First-principles data

Al₂S₃ [Cc, monoclinic] | PET-OMAD-S (machine-learned potential) | bulk modulus K 34 GPa
wurtzite CdO [P63mc] | PET-OMAD-S (machine-learned potential) | bulk modulus K 102 GPa; vs expt.: CdO (Fm-3m): bulk modulus 150 GPa (powder, high-pressure X-ray diffraction)
clausthalite (PbSe) | PET-OMAD-S (machine-learned potential) | bulk modulus K 48 GPa; vs expt.: bulk modulus 47.7 GPa (cubic, from single-crystal elastic constants)
RhPt [P4/mmm, tetragonal] | DFT (PBEsol) | bulk modulus K 294 GPa
GaB₃P₄ [P4̄3m, cubic] | PET-OMat-S (machine-learned potential) | bulk modulus K 128 GPa
InAl₂SbAs₂ [I4̄m2, tetragonal] | DFT (PBEsol) | bulk modulus K 60 GPa
ordered Na₀.₂₅Li₀.₇₅I [Pm3̄m, cubic] | PBE+D3 | bulk modulus K 23 GPa
ordered Zr₀.₅Hf₀.₅C [P4/mmm, tetragonal], at the lattice parameters of ZrTaC₂ | r2SCAN meta-GGA | bulk modulus K 305 GPa